Computed values

DFT (r2SCAN) gives orthorhombic neodymium gallium oxide [Pnma, no. 62] a shear modulus of 90 GPa and a Young's modulus of 232 GPa. Experiment gives NdGaO3 (Pnma) a shear modulus of 92.4 GPa (77 K, ultrasonic elastic constants).
r2SCAN+rVV10 predicts that triclinic Cs$_2$HgSiTe$_4$ [P$\bar{1}$, no. 2] has a shear modulus of 5 GPa and a Young's modulus of 14 GPa.
DFT (r2SCAN) predicts that hexagonal In$_8$W$_7$Se$_{14}$S$_8$ [P$\bar{6}$, no. 174] has a shear modulus of 14 GPa and a Young's modulus of 35 GPa.
DFT-PBEsol predicts that rhombohedral MoCr$_3$Ge$_4$ [R3, no. 146] has a shear modulus of 97 GPa and a Young's modulus of 245 GPa.
DFT (r2SCAN) predicts that cubic Sc$_2$Os [Fd$\bar{3}$m, no. 227] has a shear modulus of 41 GPa and a Young's modulus of 109 GPa.
DFT (r2SCAN) gives monoclinic osmium disilicide [C2/m, no. 12] a shear modulus of 148 GPa and a Young's modulus of 363 GPa.
r2SCAN+rVV10 gives orthorhombic BaNbO$_3$ [Cmcm, no. 63] a shear modulus of 88 GPa and a Young's modulus of 227 GPa.
DFT (r2SCAN) gives tetragonal Mn$_2$FeCo$_5$Sn$_2$ [I4/mmm, no. 139] a shear modulus of 51 GPa and a Young's modulus of 134 GPa.
r2SCAN+rVV10 predicts that orthorhombic Fe$_2$C$_7$O$_7$S$_2$ [Pnma, no. 62] has a shear modulus of 7 GPa and a Young's modulus of 16 GPa.
DFT (r2SCAN) gives hexagonal Ni$_2$Pt$_2$B [P6$_3$/mmc, no. 194] a shear modulus of 68 GPa and a Young's modulus of 187 GPa.
DFT (r2SCAN) predicts that ZrTaSi2AsSe [P4/nmm] has a shear modulus of 59 GPa and a Young's modulus of 137 GPa.
r2SCAN+rVV10 gives alpha-gallium(III) arsenate a shear modulus of 23 GPa and a Young's modulus of 57 GPa.
DFT (r2SCAN) gives orthorhombic ZrNiGe [Pnma, no. 62] a shear modulus of 90 GPa and a Young's modulus of 229 GPa.
DFT (r2SCAN) gives triclinic Zn$_7$Ge(SH)$_8$Cl$_8$ [P1, no. 1] a shear modulus of 7 GPa and a Young's modulus of 16 GPa.
DFT (r2SCAN) predicts that orthorhombic Ba$_2$CdAs$_2$ [Ibam, no. 72] has a shear modulus of 18 GPa and a Young's modulus of 46 GPa.
DFT (r2SCAN) gives cubic Li$_6$MgO$_4$ [Fd$\bar{3}$m, no. 227] a shear modulus of 63 GPa and a Young's modulus of 151 GPa.